Simulation summary

formula  space group  system  theory  remark  result  measured
triclinic Cu47 Ge6 Pd1(0 0 1) slab  P1  -  RPBE  -  H adsorption energy (RPBE) 0.39 eV; ΔE_ads(CO) at the RPBE level -0.45 eV; RPBE adsorption energy difference ΔE_H − ΔE_CO 0.84 eV  -
tetragonal Cu2 Gd4 O1(1 1 2) slab  I4/mmm  -  r2SCAN meta-GGA  -  work function φ 3.42 eV  -
La2S3  Pnma  -  r2SCAN meta-GGA  -  K_0 74 GPa  -
NdCo2Si2  I4/mmm  (105) surface, no spin  r2SCAN meta-GGA  -  work function φ 3.41 eV  -
monoclinic As1 O3 Sb1  P21/c  -  r2SCAN+rVV10  -  volume 16.8 Å^3/atom  volume = 16.33 Å³/atom (diffraction)
Sc2CuAl  Fm-3m  -  r2SCAN+rVV10  -  magnetization M 0.00 μ_B/atom  -
orthorhombic Al1 Co6 Fe5  Immm  -  r2SCAN meta-GGA  -  computed band-gap energy 0.00 eV  -
rhombohedral Li1 Mg1 Na1 Se4 Sn2  R3m  -  G₀W₀@r2SCAN (with r2SCAN's spin-orbit coupling added)  -  computed direct QP gap (G₀W₀+SOC) 1.53 eV; computed difference between the direct and fundamental band gaps (G0W0+SOC) 0.05 eV  -
tetragonal Mg2 Ni1 Rh1 Sb2  P-4m2  -  r2SCAN meta-GGA  -  E_f -0.50 eV per atom  -
Mg17Sb4Te11  Imm2  -  the study of doping limits (r2SCAN+rVV10, against HSE06's band edges)  -  p-type pinning energy relative to the VBM 0.78 eV; CBM energy minus n-type Fermi-level pinning energy 1.00 eV; doping limit (lesser of n-type and p-type) 0.78 eV  -
orthorhombic Hg2 O4 Si1  Fddd  -  HSE06 hybrid DFT  -  magnetization M 0.00 μ_B/atom  -
Li2SrBr4  P4122  -  HSE06 hybrid DFT  -  computed E_g (direct) 5.82 eV  -
trigonal Al2 Ba7 Se9  P312  neutral V_Se, Se-rich  r2SCAN+rVV10  -  defect formation enthalpy ΔH_f 4.15 eV  -
cubic Ba4 Nb6 O19  I23  -  r2SCAN meta-GGA  -  ρ_calc 5.27 g/cm³; ΔE vs. competing phases 52 meV/atom; atomization energy per atom 6.57 eV per atom  -
monoclinic O12 Si5 Ti1  C2  -  r2SCAN meta-GGA  -  shear modulus 26 GPa; Young's modulus 57 GPa  -
CsCl-type RuSi  Pm-3m  -  r2SCAN meta-GGA  -  shear modulus 122 GPa; Young's modulus 321 GPa  -
tetragonal Be2 O4 Si1  I-42d  -  r2SCAN meta-GGA  -  electronic dielectric permittivity ε_el (r2SCAN meta-GGA) 2.93  -
MgB2N2  R-3m  -  r2SCAN meta-GGA  -  E_f -0.69 eV per atom  -
orthorhombic Al1 Ca1 Pd4  Cmmm  -  r2SCAN meta-GGA  -  E_f -0.73 eV per atom  -
orthorhombic Ca1 Pb2 S3  Immm  -  r2SCAN+rVV10  -  ρ_calc 6.04 g/cm³; ΔE vs. competing phases 15 meV/atom; atomization energy per atom 4.20 eV per atom  -
Co2MnGe  Fm-3m  (110) surface  PET-MAD, on structures that it relaxed and DFT didn't  on (110), next to Co and Mn  dissociation barrier of adsorbed N2 (MLIP, on MLIP-relaxed structures) 0.73 eV; N2 dissociation TS energy from a machine-learning potential on structures it optimized -0.60 eV  -
monoclinic Al1 Pt2 Sr2  C2/c  -  r2SCAN meta-GGA  -  area-weighted mean surface energy from the Wulff construction 0.84 J m⁻²; Wulff area fraction of the main facet family 25 %; flatness of the Wulff construction 1.04; elongation ratio of the Wulff shape 1.1; sphericity of the equilibrium crystal shape 0.95; formation energy at a particle size of 5 nm -0.813 eV per atom  -
monoclinic O9 Ti2 V2  C2/m  -  r2SCAN meta-GGA  -  magnetization M 0.00 μ_B/atom  -
monoclinic Al1 N4 Sb1 Zn2  Pc  -  r2SCAN+rVV10  -  E_f -0.47 eV per atom  -